RuNiNaO4 (#13) | r2SCAN+U | largest local moment 1.60 μB | saturation magnetization 0.00 T | ferromagnetic stabilization energy relative to the lowest competing magnetic order -87 meV per magnetic atom
Mn2O(AsO4) (C2/c) | a study of an altermagnet's splitting in HSE06 (with r2SCAN's k-mesh correction) (remark: from a coarse k-mesh) | average altermagnetic spin splitting (HSE06) 0.069 eV
Na2Li3N15 (#2) | HSE06 hybrid DFT | calculated minimum direct energy gap 5.40 eV
W2Mg3Cl12 (#162) | r2SCAN+rVV10 | crystal density 3.65 g cm⁻³ | cohesive energy per atom 3.84 eV/atom
Ag3F8 (#2) | r2SCAN meta-GGA | mean atomic volume 14.1 A^3/atom [measured: Ag3F8 (P21/c): volume = 13.71 Å³/atom (diffraction)]
NiGe(OH)6 (R3) | r2SCAN+U+rVV10 | largest local moment 1.72 μB | saturation magnetization 0.00 T | ferromagnetic stabilization energy relative to the lowest competing magnetic order -1 meV per magnetic atom
cubic Cu2Se | r2SCAN meta-GGA | magnetization M 0.00 Bohr magnetons per atom
MgSr2Li (#221) | r2SCAN meta-GGA | crystal density 2.26 g cm⁻³ | decomposition energy ΔE_d (compound minus competing phases) 25 meV atom⁻¹ | cohesive energy per atom 1.74 eV/atom | DOS at E_F 0.93 per eV per atom